r2SCAN meta-GGA predicts that SrBeF₄ (I4₁/a) has a density of 3.90 g/cm³ and a cohesive energy of 5.43 eV/atom. r2SCAN meta-GGA predicts that YbAuHg (P-62m) has an energy of formation of -0.7 eV per atom. GGA-PBEsol predicts that TlTaS₂ (P6₃/mmc) has a volume of 20 Å³ per atom. r2SCAN meta-GGA gives U₂ScB₆C₃ (P6/mmm) a volume of 11 Å³ per atom. r2SCAN meta-GGA gives ScAlO3 (R3m) an electronic permittivity by r2SCAN of 3.76. r2SCAN meta-GGA predicts that LiGeBr₃ (P1) has a density of 3.59 g/cm³, an energy above competing phases of 33 meV/atom and a cohesive energy of 2.91 eV/atom. a fit to the RPA's screening (on r2SCAN's bands) predicts that Zn₂GeSe₄ (P-42m) has an inverse range of the screening of 1.22 Å⁻¹. When Rb2PdH4 (P42/mnm) is measured, the volume is 20.60 Å³/atom (diffraction). r2SCAN+rVV10 gives Rb₂PdH₄ (I4/mmm) a volume of 21 Å³ per atom.